Sc2MnSiN4 (space group #187)
functional: SCAN
net magnetic moment: 0.59 μB per atom

FePd2PtNi4 intermetallic (space group #99)
functional: PBEsol
net magnetic moment: 0.80 μB per atom

CsCl-type iron monoaluminide, +2% uniaxial deformation along [001], cell otherwise fixed
functional: RPBE
net magnetic moment: 0.38 μB per atom

scheelite-type yttrium chromate(V), biaxially strained by +2% in the (001) plane
functional: PBE
net magnetic moment: 0.17 μB per atom

Na5CoSO2 (space group #123), biaxially strained by -1% in the (001) plane
functional: vdW-DF-cx
net magnetic moment: 0.22 μB per atom

Cr2Se2Te (space group #160), at the lattice parameters of V2Se2Te
functional: rev-vdW-DF2
net magnetic moment: 1.20 μB per atom

Mn2Fe3Pt3 intermetallic (space group #25), at the lattice parameters of Mn2Fe3Co3
functional: PBEsol
net magnetic moment: 0.21 μB per atom

NbV6Ru6B8 (space group P6/m)
functional: PBE
net magnetic moment: 0.00 μB per atom

dicesium chromium tetrachloride (space group #139), biaxially strained by +2% in the (001) plane
functional: PBEsol
net magnetic moment: 0.57 μB per atom

CoPd intermetallic (space group #166), biaxially strained by +0.75% in the (10-10) plane
functional: WC
net magnetic moment: 1.09 μB per atom
lab value: unstrained CoPd (alloy, Fm-3m): saturation moment per atom 1.165 μB (magnetic induction)

FeSbS4 (space group #187)
functional: r²SCAN
net magnetic moment: 0.38 μB per atom

SrBiFeMnO6 (space group R3), -1.5% uniaxial strain along [0001]
functional: LDA
net magnetic moment: 0.79 μB per atom

NbFe intermetallic (space group #65)
functional: PBEsol
remark: not the ground state
net magnetic moment: 0.76 μB per atom

titanium tantalum oxide TiTaO4 (space group #65)
functional: r²SCAN
net magnetic moment: 0.14 μB per atom

molybdenum chromium nitride Mo3CrN4 (space group #12), +1.5% uniaxial deformation along [0001], cell otherwise fixed
functional: PBEsol
net magnetic moment: 0.00 μB per atom

sodium tin chromium oxide Na2SnCr3O8 (space group #186)
functional: PBE+U
net magnetic moment: 0.57 μB per atom

Mn3Zn2C (space group P4132)
functional: PBE
net magnetic moment: 0.90 μB per atom

Ba2FeWO6 (space group Fm-3m), +1% biaxial strain in the (001) plane
functional: PBE
net magnetic moment: 0.40 μB per atom

MnCoSn2O6 (space group R3), -2.4% biaxial strain in the (0001) plane
functional: PBE
net magnetic moment: 0.19 μB per atom

tetragonal iron monotelluride (space group #129)
functional: r2SCAN+rVV10
net magnetic moment: 1.26 μB per atom

manganese monosulfide (space group #36)
functional: BLYP+U
net magnetic moment: 0.00 μB per atom

WMoCo2 (space group Cmmm), on the lattice of TaMoCo2
functional: SCAN
net magnetic moment: 0.32 μB per atom

chromium sulfur bromide (space group #59), -0.8% axial strain in the [001] direction
functional: rev-vdW-DF2
net magnetic moment: 1.00 μB per atom
lab value: unstrained CrSBr (orthorhombic layered van der Waals, Pmmn): saturation moment per atom 0.9167 μB (single crystal, in a saturating field, magnetization)

Ta4OsFe2Ir intermetallic (space group #166), -3.6% axial strain in the [0001] direction
functional: r²SCAN
net magnetic moment: 0.51 μB per atom